Simulation summary

Q: What does HSE06+D3 give for C10H5F5Fe in P21/m?
A: The theoretical band gap is 4.73 eV.

Task: estimate the MACE-MPA-0 (machine-learned potential) result for Sn4Te3Se in Pm-3m, cubic.
Answer: volume 31.5 Å³ per atom

Q: What does HSE06+D3(BJ) give for C7H3F2N in P21/m, monoclinic?
A: The theoretical smallest direct gap is 4.588 eV.

Task: estimate the GGA-PBEsol result for Ti5MoCo4 in P4/mmm, tetragonal (+1.5% biaxial strain in the (001) plane).
Answer: density of states within about 0.2 eV of the Fermi level 1.022 states/eV per atom, energy relative to the unstrained cell 5.734 meV/atom and mean in-plane stress, positive in tension 5.063 GPa

Q: What does GGA-PBEsol give for In3AlGaP2As3 in Pm, monoclinic (-1.6% uniaxial strain along [001])?
A: The hole mass (harmonic mean over directions) is 0.095 m_e, the energy relative to the unstrained cell is 2.169 meV/atom and the uniaxial stress, positive in tension is -1.708 GPa.

Task: estimate the r2SCAN+D3(BJ) result for C28H16N2 in C2/c (remark: doubtful: the cell isn't fully relaxed).
Answer: theoretical band gap 1.61 eV

Q: What does LAK give for CaF2-type PtAl2 (+1% uniaxial strain along [111])?
A: The density of states within about 0.2 eV of the Fermi level is 0.378 states/eV per atom, the mean Fermi velocity is 10.38 10⁵ m/s, the energy relative to the unstrained cell is 0.883 meV/atom and the uniaxial stress, positive in tension is 1.542 GPa.

Task: estimate the HSE06 hybrid DFT result for wurtzite-derived Zn2PN3 (+2.4% uniaxial strain along [100]).
Answer: lattice constant a 9.586 Å, lattice constant b 5.422 Å, lattice constant c 4.899 Å, density 5.314 g/cm³, mean distance to the nearest neighbour 1.760 Å and shortest distance from P to its first shell of neighbours 1.613 Å
In experiments on Zn2PN3 (Cmc21), a = 9.418, b = 5.44, c = 4.948 Å (powder X-ray diffraction, on the paper's own axes).